Computed values

Within DFT (PBEsol), Pt2Mo-type VNi2 (Immm) (+1.5% biaxial strain in the (010) plane) is found to have a lattice parameter a of 2.535 Å, a lattice parameter b of 3.448 Å, a unit-cell parameter c of 7.618 Å, a density ρ of 8.398 g cm⁻³, an average nearest-neighbor distance of 2.487 Å and a shortest center-to-vertex distance in the Ni coordination polyhedron of 2.485 Å. As measured, VNi2 (Immm) has a = 2.559, b = 3.549, c = 7.641 Å (diffraction, on the paper's own axes).

Within HSE03, Ca2TiVO6 (P4/mmm) (remark: doubtful) is found to have a magnetic moment per atom of 0.1 μ_B/atom.

WS₃ (Pm-3m, #221) (biaxial ε∥ = +1.2%, (111) plane) was studied in rev-vdW-DF2, where its average volume per atom equals 26 Å³ per atom.

Within PET-OMAD-S (machine-learned potential), HfWO5 (I4mm) is found to have an average volume per atom of 19 Å³ per atom.

Within DFT (PBE), AuCuPb₄Sn₄ (C2, #5) (biaxial ε∥ = +2%, (001) plane) is found to have an electronic density of states near the Fermi level (within about 0.2 eV) of 0.496 states/eV per atom, an E_strain of 4.371 meV atom⁻¹ and an avg. in-plane stress (+ = tension) of 1.266 GPa.

SnGeSb₄Se₈ (Cm, #8) (biaxial ε∥ = -1.5%, (010) plane) was studied in PET-OMat-S (machine-learned potential), where its E_strain equals 2.276 meV atom⁻¹ and its avg. in-plane stress (+ = tension) equals -0.882 GPa.

rock-salt BaSe was studied in DFT (PBE), where its average volume per atom equals 37 Å³ per atom. Experiment gives BaSe (Fm-3m) a volume of 35.94 Å³/atom (diffraction).

Within DFT (PBE), LaPdGa₆ (P4/mmm, #123) is found to have an electronic density of states near the Fermi level (within about 0.2 eV) of 0.320 states/eV per atom.